DFT results

PBEsol run on Cu3AgBr4 (P-43m) finished: C44 = 10.42 GPa, Poisson's ratio (Hill) = 0.425, isotropic aggregate VP = 3.303 km/s, polycrystalline shear wave velocity = 1.192 km/s, elastic Debye temperature θD = 140.8 K
SevenNet-0 (machine-learned potential) run on Cr2YLaO6 (P4/mmm) (remark: not the ground state) finished: C44 = 50.53 GPa
rigid-ion Morse (force field) run on ilmenite zinc tin trioxide finished: C44 = 40.33 GPa
SevenNet-l3i5 (machine-learned potential) run on VTaNbC3 (P3m1) finished: C44 = 194.1 GPa
PET-OMat-S+D3(BJ) (machine-learned potential) run on wurtzite indium monoantimonide finished: C44 = 13.67 GPa, Poisson's ratio (Hill) = 0.306, empirical-model Hv = 2.526 GPa, isotropic aggregate VP = 3.274 km/s, polycrystalline shear wave velocity = 1.730 km/s, elastic Debye temperature θD = 175.8 K [observed: InSb (F-43m): longitudinal speed of sound 3.4 km/s, transverse speed of sound 1.91 km/s (293 K), Debye temperature 202 K; InSb (sphalerite, F-43m): Poisson's ratio 0.27; InSb (zincblende, F-43m): Knoop hardness 223 kgf/mm² (300 K)]
PET-OMAD-S (machine-learned potential) run on ZnCdMgSe3 (P3m1) finished: C44 = 14.36 GPa, Poisson's ratio (Hill) = 0.351, isotropic aggregate VP = 3.971 km/s, polycrystalline shear wave velocity = 1.904 km/s, elastic Debye temperature θD = 216.6 K
r²SCAN+rVV10 run on BN (boron nitride) (P-6m2), initial structure: WC type finished: C44 = -319.9 GPa, ΔE relative to P-6m2 = 2726 meV atom⁻¹
PET-OMat-S (machine-learned potential) run on ThCu4Al8 (I4/mmm) finished: C44 = 51.55 GPa, Poisson's ratio (Hill) = 0.276, isotropic aggregate VP = 5.479 km/s, polycrystalline shear wave velocity = 3.049 km/s, elastic Debye temperature θD = 403.6 K
MACE-MPA-0 (machine-learned potential) run on NbTiSr2O6 (P4/mmm) finished: C44 = 76.33 GPa
optB88-vdW run on bcc metallic lithium finished: C44 = 13.08 GPa, Poisson's ratio (Hill) = 0.352 [observed: C44 10.8 GPa (bcc, 78 K), Poisson's ratio 0.36 (bcc, 298 K)]
PBEsol run on L12 AlCu3 (Pm-3m) finished: C44 = 100.6 GPa, Poisson's ratio (Hill) = 0.348
SevenNet-l3i5 (machine-learned potential) run on Zn2AgAuMg2 (P-6m2) finished: C44 = 5.79 GPa, Poisson's ratio (Hill) = 0.424, isotropic aggregate VP = 3.248 km/s, polycrystalline shear wave velocity = 1.177 km/s, elastic Debye temperature θD = 152.0 K
SevenNet-l3i5 (machine-learned potential) run on Al3RhNi (P3m1) finished: C44 = 48.36 GPa
GFN1-xTB (tight binding) run on Bi6TeSe5 (P3m1) finished: C44 = 25.55 GPa
SevenNet-l3i5 (machine-learned potential) run on GaSc2YN4 (I4/mmm) finished: C44 = 114.3 GPa
GFN1-xTB (tight binding) run on InN (indium mononitride) finished: C44 = 22.84 GPa, Poisson's ratio (Hill) = 0.335, empirical-model Hv = 4.313 GPa, isotropic aggregate VP = 4.326 km/s, polycrystalline shear wave velocity = 2.156 km/s, elastic Debye temperature θD = 277.9 K [observed: Knoop hardness 1140 kgf/mm² (wurtzite), Debye temperature 674 K (300 K); InN (P63mc): C44 55 GPa (film, grazing-incidence inelastic x-ray scattering)]
SevenNet-0 (machine-learned potential) run on B2PAs (P-4m2) finished: C44 = 81.82 GPa, Poisson's ratio (Hill) = 0.320, empirical-model Hv = 8.992 GPa, isotropic aggregate VP = 7.378 km/s, polycrystalline shear wave velocity = 3.800 km/s, elastic Debye temperature θD = 541.0 K
PBEsol run on Ag3Pt (Pm-3m) finished: C44 = 62.27 GPa, polycrystalline shear wave velocity = 1.744 km/s, elastic Debye temperature θD = 232.1 K
LDA run on trigonal Te (P3121) (remark: doubtful) finished: C44 = 55.17 GPa, Poisson's ratio (Hill) = 0.246, isotropic aggregate VP = 3.494 km/s, polycrystalline shear wave velocity = 2.029 km/s, elastic Debye temperature θD = 211.6 K [observed: C44 31 GPa, Poisson's ratio 0.33 (hexagonal), longitudinal speed of sound 2610 m/s (hexagonal, 293 K), transverse speed of sound 1.41 km/s (polycrystal, 98% dense, ultrasonic pulse-echo), Debye temperature 152 K (calorimetric, low-temperature limit)]
MACE-MPA-0+D3(BJ) (machine-learned potential) run on AlInCdO4 (R3m) finished: C44 = 24.22 GPa, Poisson's ratio (Hill) = 0.381, isotropic aggregate VP = 5.778 km/s, polycrystalline shear wave velocity = 2.533 km/s, elastic Debye temperature θD = 367.6 K
LDA run on rock-salt InP (Fm-3m) finished: C44 = 29.28 GPa
LDA run on SrMgGe (F-43m), on the lattice of CaMgGe finished: C44 = 20.50 GPa, Poisson's ratio (Hill) = 0.316, isotropic aggregate VP = 4.940 km/s, polycrystalline shear wave velocity = 2.563 km/s, elastic Debye temperature θD = 295.6 K
PW91 run on Al (aluminium) finished: C44 = 31.74 GPa, Poisson's ratio (Hill) = 0.328, isotropic aggregate VP = 6.495 km/s, polycrystalline shear wave velocity = 3.287 km/s, elastic Debye temperature θD = 430.3 K [observed: C44 28 GPa (fcc), Poisson's ratio 0.33 (cast), longitudinal speed of sound 6400 m/s (298 K), transverse speed of sound 3.1 km/s (273 K), Debye temperature 428 K (referred to 0 K)]
MACE-MPA-0 (machine-learned potential) run on Fe2BiTiO6 (R3) (remark: not the ground state) finished: C44 = 21.01 GPa
MACE-MPA-0 (machine-learned potential) run on AlTh2H4 (I4/mcm) finished: C44 = 59.40 GPa, Poisson's ratio (Hill) = 0.248, isotropic aggregate VP = 4.530 km/s, polycrystalline shear wave velocity = 2.622 km/s, elastic Debye temperature θD = 363.6 K
MACE-MPA-0+D3(BJ) (machine-learned potential) run on InGa2AlO6 (R3) finished: C44 = 80.30 GPa, Poisson's ratio (Hill) = 0.299, isotropic aggregate VP = 7.142 km/s, polycrystalline shear wave velocity = 3.821 km/s, elastic Debye temperature θD = 586.8 K
CHGNet 0.3.0 (machine-learned potential) run on NbBiBa2O6 (P4/mmm) finished: C44 = 17.68 GPa, Poisson's ratio (Hill) = 0.358, isotropic aggregate VP = 4.914 km/s, polycrystalline shear wave velocity = 2.309 km/s, elastic Debye temperature θD = 304.3 K
PBEsol run on GaInNa2 (F-43m) finished: C44 = 18.32 GPa, Poisson's ratio (Hill) = 0.288, isotropic aggregate VP = 3.257 km/s, polycrystalline shear wave velocity = 1.776 km/s, elastic Debye temperature θD = 209.9 K
PET-OMAD-S (machine-learned potential) run on Ga2BSbAs2 (P3m1) finished: C44 = 37.30 GPa, Poisson's ratio (Hill) = 0.252, empirical-model Hv = 6.590 GPa, isotropic aggregate VP = 4.871 km/s, polycrystalline shear wave velocity = 2.804 km/s, elastic Debye temperature θD = 335.9 K
PET-OMAD-S (machine-learned potential) run on Ca5Cl2Br8 (P4/n), with the lattice vectors of Sr5Cl2Br8 finished: C44 = 7.45 GPa, Poisson's ratio (Hill) = 0.276, isotropic aggregate VP = 2.889 km/s, polycrystalline shear wave velocity = 1.607 km/s, elastic Debye temperature θD = 171.8 K
PBE run on GaInAs2 (P3m1) (remark: doubtful) finished: C44 = 24.89 GPa, Poisson's ratio (Hill) = 0.277, empirical-model Hv = 4.174 GPa, isotropic aggregate VP = 4.151 km/s, polycrystalline shear wave velocity = 2.306 km/s, elastic Debye temperature θD = 255.8 K
PET-OMat-S (machine-learned potential) run on NiCo5Ru2 (P4/mmm) finished: C44 = 162.8 GPa, Poisson's ratio (Hill) = 0.245, isotropic aggregate VP = 5.679 km/s, polycrystalline shear wave velocity = 3.299 km/s, elastic Debye temperature θD = 481.6 K